Computed values

monoclinic C10H24N2O4 (space group C2/m, monoclinic) by MACE-MPA-0+D3(BJ) (machine-learned potential) => heat of formation -0.56 eV atom⁻¹
trigonal BeNa2GeAs2 (space group P3m1, trigonal) by LDA => mean atomic volume 20.3 Å3/atom
trigonal BiGaSe2Te (space group P3m1, trigonal), (0001) plane strained biaxially by -0.8% by LDA => mean atomic volume 25.0 Å3/atom
monoclinic C22F14 (space group P2_1/c, monoclinic), (010) in-plane biaxial strain of -3%, no out-of-plane cell relaxation by HSE12 => theoretical band-gap energy 1.24 eV; vs experimental value: C22F14 (P21/c): band gap = 2.5 eV (film, 10 nm)
tetragonal Mo-Rh-Sn compound MoRh6Sn (space group P4/mmm, tetragonal) by r2SCAN => electronic density of states near the Fermi level (within about 0.2 eV) 0.584 states/eV per atom
orthorhombic AuI (gold iodide) (space group Cmcm, orthorhombic) by r2SCAN+D3(BJ) (remark: doubtful: it relaxed to a cell whose proportions differ from the given one's by over 8%) => heat of formation -0.18 eV atom⁻¹; vs experimental value: AuI (P42/ncm): formation enthalpy = 0.2 kcal/mol, or 0.0043 eV/atom (298 K)
monoclinic Fe-Co-Pd-Cu compound FeCoPd4Cu10 (space group C2/m, monoclinic) by r2SCAN => mean atomic volume 12.6 Å3/atom
monoclinic CaTl2I4 (calcium thallium iodide) (space group C2/m, monoclinic) by PBEsol => a 15.12 angstrom, unit-cell edge length b 4.479 angstrom, c lattice constant 9.675 angstrom, mass per unit volume 5.699 g/cc, mean nearest-neighbour (NN) spacing 3.184 angstrom, conventional-cell β 121.7 degrees
rhombohedral SnTiO3 (tin titanium oxide) (space group R-3c, rhombohedral) by r2SCAN => mean atomic volume 12.0 Å3/atom
MgZnGa (space group P63/mmc) by HSEsol => theoretical band-gap energy 0.00 eV
trigonal Pd-Co-Pt-In compound PdCo2PtIn2 (space group P3m1, trigonal) by PBEsol (remark: doubtful: the cells may differ in a second way, such as a distortion that only some of them made, so their differences needn't come from the stated change) => electronic density of states near the Fermi level (within about 0.2 eV) 0.884 states/eV per atom, spin polarisation in the vicinity of the Fermi level -53.87 %, maximum spin magnetic moment on a single atom 1.260 μB
monoclinic Al2CuS3I (space group Cm, monoclinic) by vdW-DF-C09 (remark: doubtful: it includes the strain energy of another functional's geometry) => heat of formation -0.97 eV atom⁻¹
orthorhombic AlAsO4 (space group C222_1, orthorhombic), (001) plane strained biaxially by -1% by GLLB-SC => direction-averaged hole mass m_h (harmonic mean) 3.166 m0
BaBi2Ga2O7 (space group R32) by PBEsol (remark: doubtful) => direction-averaged hole mass m_h (harmonic mean) 1.349 m0
Ca4Cu2S5O (space group C2/m) by SOGGA (remark: doubtful: it includes the strain energy of another functional's geometry) => heat of formation -1.50 eV atom⁻¹
cubic MnSTe (space group F-43m, cubic) by LAK => mean atomic volume 20.3 Å3/atom